Compound & Space group & Case & Functional & Remark & Result & observed \\
\hline
rutile VO2 & P42/mnm & (001) surface, 7.1 Å film & SevenNet-0 (machine-learned potential) & - & surface energy 1.2 J/m² & - \\
AgAl(10-11) slab & R-3m & d$_{slab}$ = 10.2 Å & DFT (PBE) & - & work function 4.0 eV & - \\
B$_{4}$ScTa & Pmmm & point defect $\mathrm{Sc_{Ta}}$ (q = 0), 24-site supercell & DFT (PBEsol) & - & density of states within about 0.4 eV of the Fermi level 0.149 states/eV per atom & - \\
ordered LiTa$_{0.5}$Nb$_{0.5}$O$_{3}$(11-20) slab & R-3 & d$_{slab}$ = 10.4 Å & HSE06@PBE & - & calculated smallest direct gap 5.141 eV & - \\
β-MnO2 & P42/mnm & (001) surface, 4.3 Å film & DFT (PBE) & not the ground state & work function 5.4 eV & MnO2 (β, P42/mnm): work function = 5.38 eV (pyrolytic, high vacuum after heat treatment) \\
AlGaAsSb & Pm & - & DFT-LDA & - & volume 25 Å³ per atom & - \\
InNaS$_{2}$ & R-3m & - & DFT-LDA & - & volume 20 Å³ per atom & volume = 20.76 Å³/atom (diffraction) \\
β-nickel monoaluminide & - & point defect $\mathrm{B_{i}}$ (q = 0), 32-site supercell & DFT (PBEsol) & - & density of states within about 0.4 eV of the Fermi level 0.402 states/eV per atom & - \\
CaSb$_{2}$Zn$_{2}$(10-11) slab & P-3m1 & d$_{slab}$ = 6.9 Å & r2SCAN meta-GGA & doubtful: it includes the strain energy of another functional's geometry & surface energy 0.3 J/m² & - \\
ordered Ta$_{0.5}$Nb$_{0.5}$SeTe & Cm & - & PBE+D3(BJ) & - & mean spacing of the layers 6.572 Å & - \\
ordered Sn$_{0.2}$Si$_{0.3}$Ge$_{0.5}$ & Imm2 & - & PET-OMat-S (machine-learned potential) & - & formation energy 0.1 eV per atom & - \\
MoAs (molybdenum monoarsenide) & P6$_{3}$/mmc & point defect $\mathrm{As_{i}}$ (q = 0), 32-site supercell & DFT (PBE) & - & density of states within about 0.4 eV of the Fermi level 0.501 states/eV per atom & - \\
ordered In$_{0.2}$Al$_{0.8}$As$_{0.8}$Sb$_{0.2}$ & Imm2 & point defect $\mathrm{Ga_{Al}}$ (site 2 of 4), site fraction 1/12 & DFT (PBE) & doubtful: it includes the strain energy of another functional's geometry & substitution energy 0.2 eV & - \\
ordered In$_{0.5}$Ga$_{0.25}$Al$_{0.25}$As & R3m & point defect $\mathrm{V_{In}}$ (q = 0) (site 2 of 2), 32-site supercell & DFT-LDA & - & calculated gap between filled and empty levels 0.000 eV & - \\
PdSeO$_{3}$ (palladium selenite) & P2$_{1}$/m & 2D slab, 1L & DFT-LDA & - & ionization potential 5.5 eV & - \\
TiSnSe4 & P-3m1 & In substituting for Ti, 1 in 4 & optB88-vdW & - & density of states within about 0.4 eV of the Fermi level 0.256 states/eV per atom & - \\
C$_{2}$TaTi & P2/m & - & r2SCAN meta-GGA & - & volume 11 Å³ per atom & - \\
hexagonal rubidium antimonide(0001) slab & - & d$_{slab}$ = 11.1 Å & PW91 & - & electron affinity 0.7 eV & Rb3Sb (cubic): electron affinity = 1.2 eV (p-type) \\
BaSO$_{3}$ (barium sulfite) & Pnma & - & optB88-vdW & - & hole mass (harmonic mean over directions) 3.362 m_e & - \\
Ge$_{2}$N$_{8}$Si$_{3}$Zr & Pm & point defect $\mathrm{V_{N}}$ (q = 0) (site 8 of 8), 42-atom supercell, referenced to the pure elements & MACE-MPA-0 (machine-learned potential) & - & formation energy 2.1 eV & - \\
HfMoN$_{2}$(11-20) slab & P-6m2 & d$_{slab}$ = 4.4 Å & DFT-LDA & doubtful: it includes the strain energy of another functional's geometry & surface energy 2.9 J/m² & - \\
NbS$_{2}$ (niobium disulphide) & - & 2D slab & DFT (PBE) & doubtful & density of states within about 0.4 eV of the Fermi level 0.673 states/eV per atom & - \\
CoPt2Ni2 & Imm2 & (010) surface, 3.6 Å film & DFT (PBEsol) & - & calculated band gap 0.0 eV & - \\
Bi2SSeTe & R3m & sheet, 3 layers & PBE+D3 & doubtful & ionization potential 5.8 eV & - \\
Mg$_{3}$P$_{2}$ (magnesium phosphide) & P-3m1 & (11-20) slab, d$_{slab}$ = 12.4 Å & DFT (PBE) & - & ionization potential 4.3 eV & - \\
LiHg2Bi & Fm-3m & neutral Li vacancy, 32-atom cell & DFT (PBEsol) & - & density of states within about 0.4 eV of the Fermi level 0.341 states/eV per atom & - \\
IMnSbSe$_{2}$ & C2/m & - & SCAN & - & largest spin moment on one atom 4.401 μB & - \\
Cd3SSeTe & P3m1 & neutral Ar interstitial, 24-atom cell & HSE06 hybrid DFT & - & calculated widest gap near the Fermi level 0.843 eV; calculated gap between filled and empty levels 0.843 eV & - \\
Ta$_{2}$O$_{5}$ (tantala) & Cmmm & (010) slab, d$_{slab}$ = 19.5 Å & HSE06@PBE & - & calculated band gap 2.8 eV & Ta2O5 (phase not stated): band gap = 4.0 eV (n-type) \\
MoSeS (molybdenum sulfide selenide) & C2/m & 2D slab, 2-layer stack & HSE06@PBE & - & calculated band gap 1.6 eV & MoSeS (P3m1): optical gap = 1.68 eV (film, 1 layer, photoluminescence) \\
CoNiZrTiO6 & R3 & - & rigid-ion Morse (force field) & - & bulk modulus 155 GPa & - \\
HfZrO4 & I-4m2 & (100) surface, 8.0 Å film & HSE06@PBE & - & calculated band gap 5.9 eV & - \\